DFT results

r2SCAN+U predicts that TlSr2NiO5 (#46) has a magnetic moment per atom of 0.0 μB/atom.

r2SCAN+rVV10 gives RbTi(CO3)2 (#194) a magnetic moment per atom of 0.0 μB/atom.

r2SCAN+U+rVV10 predicts that La2VMoO6 (#14) (remark: the magnetic order is undecided) has a magnetic moment per atom of 0.1 μB/atom.

DFT (r2SCAN) predicts that TlCu2S2 (#139) has a magnetic moment per atom of 0.0 μB/atom.

r2SCAN+U predicts that Ba4CrO5 (#129) has a magnetic moment per atom of 0.0 μB/atom.

DFT (r2SCAN) predicts that V2MoRuP4 (#42) has a magnetic moment per atom of 0.0 μB/atom.

r2SCAN+rVV10 gives Cs2Co2Te2Cl (#139) (remark: the magnetic order is undecided) a magnetic moment per atom of 0.6 μB/atom.

hybrid DFT (HSE06) gives Ag3F8 (#2) a magnetic moment per atom of 0.0 μB/atom.

DFT-PBE gives TaRu3B (#221) a magnetic moment per atom of 0.0 μB/atom.

DFT (r2SCAN) gives KPdF3 (#221) a magnetic moment per atom of 0.4 μB/atom.

r2SCAN+rVV10 gives RbYbI3 (Pnma) a magnetic moment per atom of 0.0 μB/atom.

DFT (r2SCAN) predicts that TlCo2RuO6 (#149) has a magnetic moment per atom of 0.0 μB/atom.

r2SCAN+U predicts that AgNiF6 (#2) has a magnetic moment per atom of 0.0 μB/atom.

DFT (r2SCAN) predicts that Mn5Au3Ga (#38) has a magnetic moment per atom of 0.0 μB/atom.

DFT-PBE gives potassium tetrafluoroborate (#88) a magnetic moment per atom of 0.0 μB/atom.

DFT (r2SCAN) predicts that LuBe2 (#227) has a magnetic moment per atom of 0.0 μB/atom.

r2SCAN+rVV10 predicts that CsK4Br5 (#71) has a magnetic moment per atom of 0.0 μB/atom.

DFT (r2SCAN) predicts that hafnium molybdate (#164) has a magnetic moment per atom of 0.0 μB/atom.

r2SCAN+rVV10 predicts that BaPb(BO3)2 (#148) has a magnetic moment per atom of 0.0 μB/atom.

DFT (r2SCAN) predicts that RbAgHfF6 (Cmcm) has a magnetic moment per atom of 0.0 μB/atom.

rev-vdW-DF2 gives calcium hydroxide bromide (#186) a magnetic moment per atom of 0.0 μB/atom.

DFT (r2SCAN) predicts that SrZnSbF (#129) has a magnetic moment per atom of 0.0 μB/atom.

HSE06+D3 gives Cs4BiBr3 (#12) a magnetic moment per atom of 0.0 μB/atom.

DFT (r2SCAN) predicts that MgFeH4 (Cmcm) has a magnetic moment per atom of 0.0 μB/atom.

DFT (r2SCAN) predicts that TaVCr (#74) has a magnetic moment per atom of 0.0 μB/atom.

DFT-PBE predicts that KBCl4 (I41/a) has a magnetic moment per atom of 0.0 μB/atom.

PBE+U gives FeNbBr6 (#162) (remark: the magnetic order is undecided) a magnetic moment per atom of 0.4 μB/atom.

DFT (r2SCAN) gives LaGdRh2Sn4 (Amm2) a magnetic moment per atom of 0.0 μB/atom.

DFT (r2SCAN) predicts that Pt4AgHg3 (#139) has a magnetic moment per atom of 0.0 μB/atom.

DFT (r2SCAN) predicts that W7Al (#123) has a magnetic moment per atom of 0.0 μB/atom.

r2SCAN+U gives Fe3O4F (#2) a magnetic moment per atom of 0.6 μB/atom.

DFT (r2SCAN) predicts that AgCrSe2 (R3m) has a magnetic moment per atom of 0.0 μB/atom. Experimentally, AgCrSe2 (R3m) has a saturation moment per atom of 0.7 μB (hexagonal delafossite-type, polar R3m, single crystal, in a saturating field, pulsed-field magnetization).